At the LDA level, a (0001) slab of beta-silicon nitride (5.8 Å thick film) shows an E_vac − E_VBM of 6.32 eV.
At the PBE level, orthorhombic Mg14HfSn (Amm2) shows an electronic density of states near the Fermi level (within about 0.4 eV) of 0.482 states/eV per atom.
At the PBE+D3(BJ) level, a nanosheet of hexagonal HfSTe (P6_3mc) (3-layer-thick film) shows a theoretical electronic band gap of 0.00 eV.
At the rev-vdW-DF2 level, neutral antisite ruthenium on the niobium sublattice in orthorhombic NbRu3Al2 (Cmmm) (24-atom simulation cell, with respect to the elemental phases) (remark: doubtful: it includes the strain energy of another functional's geometry) shows a formation energy of 2.04 eV.
At the PBE level, delafossite silver chromite (R-3m) (remark: not the ground state) shows a cell parameter a of 3.020 Å and a cell length c of 18.70 Å. In experiments on it, a = 2.983, c = 18.499 Å (295 K, powder XRD).
According to PBEsol, a (11-20) slab of trigonal BAlN2 (P3m1) (5.7 Å thick film) has a surface energy per unit area of 0.81 J/m^2.
According to PBEsol, a (110) slab of tetragonal ordered Sc0.6Al0.4N (I4/mmm) (6.5 Å thick film) has a theoretical smallest direct gap of 0.966 eV.
According to PBE, cubic ordered In0.25Ga0.75Sb (P-43m) has a bulk elastic modulus of 42 GPa.